Task: estimate the r2SCAN result for BiAlH6 (space group Fm-3m).
Answer: volume 14.1 Å³ per atom

Q: What does PET-OMat-S (machine-learned potential) give for orthorhombic ScPd5Ge2 (space group Immm, No. 71)?
A: The volume is 16.8 Å³ per atom.

Q: What does SevenNet-0 (machine-learned potential) give for tetragonal CoPt5Zn4 (space group P4/mmm, No. 123) (-0.5% equibiaxial strain in (001))?
A: The volume is 14.5 Å³ per atom.

Q: What does PBEsol give for hexagonal Zr3Pd2NiAl3 (space group P-62m, No. 189) (uniaxial strain ∥ [11-20]: +1%)?
A: The volume is 16.8 Å³ per atom.

Q: What does PBEsol+D3(BJ)+U give for orthorhombic ordered Cd0.5Zn0.5Se0.5Te0.5 (space group Pmm2, No. 25)?
A: The volume is 26.6 Å³ per atom.

Q: What does PET-OMat-S+D3(BJ) (machine-learned potential) give for monoclinic AsOF (space group Cc, No. 9) (+2% equibiaxial strain in (100))?
A: The volume is 17.4 Å³ per atom.

Q: What does r2SCAN give for α-USi2?
A: The volume is 17.5 Å³ per atom.
Experiment gives USi2 (I41/amd) a volume of 18.14 Å³/atom (diffraction).

Task: estimate the MACE-MPA-0 (machine-learned potential) result for Ni3AgSn2Sb (space group Cm) (+3% biaxial strain in the (100) plane).
Answer: volume 18.1 Å³ per atom

Task: estimate the PBEsol result for orthorhombic InBi2S4 (space group Pbam, No. 55).
Answer: volume 23.6 Å³ per atom

Q: What does SCAN+rVV10 give for orthorhombic PbSe2 (space group Pbcn, No. 60)?
A: The volume is 30.6 Å³ per atom.

Q: What does LDA give for hexagonal PbS2 (space group P63mc, No. 186) (remark: doubtful: it relaxed to a cell whose proportions differ from the given one's by over 8%)?
A: The volume is 22.3 Å³ per atom.

Q: What does r2SCAN give for orthorhombic Zr3Sc3Rh4In6 (space group Amm2, No. 38) (under 8 GPa pressure)?
A: The volume is 18.7 Å³ per atom.